DFT-PBEsol gives Au8InSn2 in C2/m a min. internuclear distance of 2.859 Å.
Experiment gives Al0.75Ga0.25N (alloy, wurtzite, P63mc) a band gap of 5.25 eV (film, 300 K, deep-UV photoluminescence). r2SCAN+D4 predicts that C substituting for N in GaAl3N4 in I-42m (1 in 20) has a calculated maximum bandgap in the neighbourhood of the Fermi energy of 2.553 eV and a calculated gap between the highest occupied and lowest unoccupied levels of 0.775 eV.
DFT-r2SCAN predicts that InGa3P3Sb in No. 8 has an a of 6.987 Å, a lattice parameter b of 4.048 Å, a unit-cell parameter c of 13.36 Å, a density ρ of 4.736 g/cm³, a mean nearest-neighbour distance of 2.425 Å and a mean interatomic distance between gallium and its 4 nearest neighbouring atoms of 2.475 Å.
DFT-r2SCAN gives La2YB6 in No. 166 a density of states within about 0.4 eV of the Fermi energy of 0.444 states/eV per atom, a Hill-averaged shear modulus GH of 77.70 GPa, an isotropic Young's modulus in the Voigt–Reuss–Hill (VRH) scheme of 193.6 GPa, a highest Γ-point phonon frequency of the simulation cell of 681.8 cm^-1, a mixing energy relative to YB2 and LaB2 in the P6/mmm structure of 48.51 meV per atom and a νH of 0.246.
DFT-PBEsol gives the (010) surface of SrCuBiS3 in P21/m (7.9 Å film) an E_surf of 0.58 J m-2.
SevenNet-0 (machine-learned potential) gives Fe6BSiGe in No. 174 a Hill-averaged shear modulus GH of 61.39 GPa, an isotropic Young's modulus in the Voigt–Reuss–Hill (VRH) scheme of 164.4 GPa, a highest Γ-point phonon frequency of the simulation cell of 549.4 cm^-1, a νH of 0.339, an isotropic aggregate VP of 5.773 km/s and a polycrystalline transverse sound velocity of 2.849 km/s.
rev-vdW-DF2 predicts that the point defect Sb_Se in P2Se in No. 11 (site fraction 1/8) (remark: doubtful: the moment doesn't fit the electron count, so bands are partly filled on this k-mesh) has a calculated gap between the highest occupied and lowest unoccupied levels of 0.000 eV.
DFT-HSE06 gives the (010) MgLu2TiO6 surface in No. 14 (d_slab = 11.1 Å) a valence band maximum below the vacuum level of 7.09 eV.